Computed values

formula  functional  calculated least direct gap [eV]  experimental value
B1 rubidium hydride  hybrid DFT (HSE06)  3.90  optical gap = 4.91 eV (at an unstated temperature, by optical transmission)